{"compound": "Ti2IrRh", "space_group": "Cmcm", "system": "(001) surface, 8.5 Å film", "method": "r2SCAN+D3(BJ)-ATM", "calculated energy gap [eV]": 0.0}
{"compound": "Fe₂CoNi₃(112̄0)", "space_group": "P3̄m1", "system": "slab thickness = 3.7 Å", "method": "PBEsol", "nearest-neighbor distance averaged over all atoms [Å]": 2.336, "film thickness t from the outermost nuclear positions [Å]": 2.352, "min. internuclear distance [Å]": 2.210}
{"compound": "PtPd₄Se₈", "space_group": "R3̄m", "method": "LDA", "N(E) within ~0.4 eV of E_F [states/eV per atom]": 0.447}
{"compound": "Cs₂BaSn₂S₄", "space_group": "C2/m", "method": "PET-OMAD-S (machine-learned potential)", "average volume per atom [Å3/atom]": 32}
{"compound": "Ti₂RhPtCu₂Al₂", "space_group": "P4̄m2", "system": "neutral vacancy on the Cu sublattice (site 2 of 2), 32-atom simulation cell", "method": "r2SCAN+SOC", "N(E) within ~0.4 eV of E_F [states/eV per atom]": 0.576}
{"compound": "Li3Tl2Br5", "space_group": "C2/m", "system": "(010) surface, 8.3 Å film", "method": "HISS", "calculated energy gap [eV]": 4.8}
{"compound": "BaScAuTe₃", "space_group": "P2₁/m", "method": "PBEsol", "average volume per atom [Å3/atom]": 30}
{"compound": "Mg₃Ag₇Ga₂", "space_group": "I4/mmm", "system": "neutral vacancy on the Mg sublattice (12-fold site), 24-atom simulation cell", "method": "BLYP", "N(E) within ~0.4 eV of E_F [states/eV per atom]": 0.286}
{"compound": "Ru₂Co₂CuAl₅(1 0 1)", "space_group": "P4/mmm", "system": "slab thickness = 11.6 Å", "method": "HISS", "calculated energy gap [eV]": 0.0}
{"compound": "Sc₄PtNi₂Au(101̄0)", "space_group": "R3̄m", "system": "slab thickness = 3.9 Å", "method": "r²SCAN", "N(E) within ~0.2 eV of E_F [states/eV per atom]": 0.837}
{"compound": "Pt₃CuAl₆(112̄0)", "space_group": "P3m1", "system": "slab thickness = 8.4 Å", "method": "HSE03", "remark": "doubtful: it includes the strain energy of another functional's geometry", "surface energy σ [J/m^2]": 1.5}
{"compound": "B₆As₅Sb", "space_group": "Pm", "system": "neutral vacancy on the As sublattice (site 1 of 5), 48-atom simulation cell", "method": "r²SCAN", "average outward displacement of the defect's nearest neighbors [Å]": 0.163, "largest displacement of a host atom [Å]": 0.246}
{"compound": "MoRu3Si2", "space_group": "P4/mmm", "method": "r²SCAN", "N(E) within ~0.2 eV of E_F [states/eV per atom]": 0.367}
{"compound": "MgCdZn₂Se₄", "space_group": "Cm", "method": "LDA", "calculated energy gap [eV]": 0.9}
{"compound": "CaMgSi₂P₄", "space_group": "I4̄", "method": "r²SCAN", "remark": "doubtful: it includes the strain energy of another functional's geometry", "E_f [eV per atom]": -0.6}
{"compound": "V₃Mo₂Sn", "space_group": "Cmmm", "method": "MACE-MPA-0 (machine-learned potential)", "E_f [eV per atom]": -0.1}
{"compound": "CoCuInBi", "space_group": "Pmc2₁", "method": "LDA", "N(E) within ~0.2 eV of E_F [states/eV per atom]": 0.727}
{"compound": "rhabdophane-type lanthanum phosphate", "system": "Ge replacing P, 1/6 substitution", "method": "DD-r2SCANH", "total spin magnetic moment of the cell [μ_B]": 1, "largest local spin magnetic moment μ_spin [μ_B]": 0.225}
{"compound": "copper(I) tetracyanoborate", "space_group": "P4̄3m", "system": "Ni replacing Cu, 1/4 substitution", "method": "PBEsol+DMFT", "largest long-lived d-shell local moment in the paramagnetic state [μ_B]": 0.921, "largest instantaneous d-shell magnetic moment [μ_B]": 1.071}
{"compound": "MnGeCl₄", "space_group": "C2/m", "method": "r2SCAN+rVV10", "E_f [eV per atom]": -1.3}
{"compound": "YMnFeGe₂(1 0 0)", "space_group": "I4̄m2", "system": "slab thickness = 5.8 Å", "method": "HSE06", "work function Φ [eV]": 3.8}
{"compound": "Cs2Rb4Au6SbAs3", "space_group": "Pm", "method": "PET-MAD-S 1.6 (machine-learned potential)", "VRH shear modulus G [GPa]": 7.71, "VRH-averaged elastic modulus E [GPa]": 20.56, "frequency of the highest optical mode at Γ in the computed cell [cm^-1]": 212.3, "mixing energy relative to CsRb₂Au₃Sb₂ and CsRb₂Au₃As₂ in the R3̄m structure [meV atom⁻¹]": 0.503, "ν_H": 0.334, "longitudinal sound velocity v_l (polycrystalline) [km/s]": 2.116}
{"compound": "HfFeIr₂Co₂Ga₂", "space_group": "P4̄m2", "method": "PBEsol+DMFT", "largest long-lived d-shell local moment in the paramagnetic state [μ_B]": 2.512, "largest instantaneous d-shell magnetic moment [μ_B]": 2.738}
{"compound": "Co₂Pd₃Ni", "space_group": "P3m1", "method": "r²SCAN", "N(E) within ~0.2 eV of E_F [states/eV per atom]": 0.904, "spin polarisation near the Fermi level [%]": -54.73, "largest local spin magnetic moment μ_spin [μ_B]": 2.078}
{"compound": "Sc2ZrCo3", "space_group": "P4/mmm", "method": "r2SCAN-L", "N(E) within ~0.4 eV of E_F [states/eV per atom]": 0.452, "spin polarisation near the Fermi level [%]": 40.06, "largest local spin magnetic moment μ_spin [μ_B]": 0.986}
{"compound": "Pt₃NiS₈", "space_group": "R3̄m", "method": "rev-vdW-DF2", "E_f [eV per atom]": -0.4}
{"compound": "PtAuGa₂", "space_group": "Pmc2₁", "method": "SevenNet-0 (machine-learned potential)", "remark": "doubtful: it relaxed to a cell whose proportions differ from the given one's by over 8%; without LO-TO splitting", "highest optical phonon frequency at Γ [cm^-1]": 182}
{"compound": "Hf₃VC₂As₂", "space_group": "P3m1", "system": "neutral vanadium antisite on the Hf site (site 2 of 3), 32-atom simulation cell, with respect to the elemental phases", "method": "PBEsol", "formation energy [eV]": 1.2}
{"compound": "Ni₁₂Sn₃Sb", "space_group": "P4/mmm", "system": "Mn replacing Ni (site 2 of 5), doped with 8.33% manganese", "method": "PBEsol+DMFT", "largest long-lived d-shell local moment in the paramagnetic state [μ_B]": 2.946, "largest instantaneous d-shell magnetic moment [μ_B]": 3.236}
{"compound": "KAg3Te2", "space_group": "C2/m", "method": "PBEsol", "average volume per atom [Å3/atom]": 27, "expt.": "volume 27.66 Å³/atom (diffraction)"}
{"compound": "La₂WN₄(0 0 1)", "space_group": "Fddd", "system": "slab thickness = 13.1 Å", "method": "PET-MAD-S 1.6+D3(BJ) (machine-learned potential)", "surface energy σ [J/m^2]": 1.3}
{"compound": "Mn₂NiAl₃", "space_group": "P4/mmm", "method": "SevenNet-0 (machine-learned potential)", "E_f [eV per atom]": -0.4}